[r2SCAN meta-GGA] CrMn₂GeC [I4/mcm, #140]: V/N = 11.9 A^3/atom
[r2SCAN+U] CsCaUI6 [P-31c]: V/N = 54.1 A^3/atom
[r2SCAN meta-GGA] YAg₂Zn₃ [P6/mmm, #191]: V/N = 17.9 A^3/atom
[r2SCAN meta-GGA] Sc₂Ir₃Si₄ [Cmce, #64]: V/N = 15.2 A^3/atom
[r2SCAN meta-GGA] Nb14MoZn [P4/mmm]: V/N = 17.7 A^3/atom
[r2SCAN meta-GGA] FePtAl₂ [P4/mmm, #123]: V/N = 13.5 A^3/atom
[r2SCAN+U] Sr₃CoTaO₇ [Fmm2, #42]: V/N = 13.6 A^3/atom
[r2SCAN+rVV10] Ag2BiGeS4 [Pmn21]: V/N = 23.2 A^3/atom
[r2SCAN meta-GGA] K5PaF9 [Cmc21]: V/N = 17.4 A^3/atom
[r2SCAN meta-GGA] Ba6PdAg2N [P21/c]: V/N = 37.0 A^3/atom
[r2SCAN meta-GGA] Ti₅Fe₃ [P4/mmm, #123]: V/N = 13.7 A^3/atom
[r2SCAN meta-GGA] BaMgRuIn₂ [P4/mmm, #123]: V/N = 27.5 A^3/atom
[r2SCAN meta-GGA] BaPt₄In₆ [I-42m, #121]: V/N = 23.0 A^3/atom
[r2SCAN meta-GGA] Ba5Al5Sn [P-6m2]: V/N = 32.6 A^3/atom
[r2SCAN meta-GGA] SrCo2GaN [Cmcm]: V/N = 14.9 A^3/atom
[r2SCAN meta-GGA] YFe₆Ge₆ [Cmcm, #63]: V/N = 14.3 A^3/atom
[r2SCAN+rVV10] C₈H₁₂F₆N₃P [P-1, #2]: V/N = 9.3 A^3/atom
[r2SCAN meta-GGA] Ag₅In₂Sn₂ [P-1, #2]: V/N = 20.9 A^3/atom
[r2SCAN+rVV10] La₃InS₆ [Cmc2₁, #36]: V/N = 26.7 A^3/atom [experiment: La3InS6 (P21212): volume = 24.05 Å³/atom (diffraction)]
[r2SCAN meta-GGA] MoSi2-type Hf₂Cu: V/N = 18.5 A^3/atom [experiment: volume = 18.64 Å³/atom (diffraction)]
[r2SCAN+rVV10] Na₂TlBiI₆ [R3, #146]: V/N = 40.7 A^3/atom
[r2SCAN meta-GGA] aluminum niobate (AlNbO₄) [C2/m, #12]: V/N = 11.8 A^3/atom
[r2SCAN+U] Ag₄MgMo₂Te₈O₂₄ [P1, #1]: V/N = 14.6 A^3/atom
[r2SCAN+rVV10] NaRuOBr₄ [C2/m, #12]: V/N = 23.5 A^3/atom
[r2SCAN meta-GGA] RuPd2Pt [P4mm]: V/N = 14.6 A^3/atom
[r2SCAN meta-GGA] LiAgPd2F6 [R3]: V/N = 13.2 A^3/atom
[r2SCAN meta-GGA] Zr₃GeN₂ [P6₃/mmc, #194]: V/N = 14.5 A^3/atom
[r2SCAN meta-GGA] VCrGeC [P-3m1, #164]: V/N = 11.9 A^3/atom
[r2SCAN meta-GGA] PbCu₂GeS₄ [I-42m, #121]: V/N = 21.0 A^3/atom
[r2SCAN meta-GGA] K₂CeUO₆ [Fm-3m, #225]: V/N = 16.2 A^3/atom
[r2SCAN meta-GGA] LaMg₃Rh₄ [P4/mmm, #123]: V/N = 16.7 A^3/atom
[r2SCAN+rVV10] K₂CdZrSe₄ [P2/m, #10]: V/N = 26.7 A^3/atom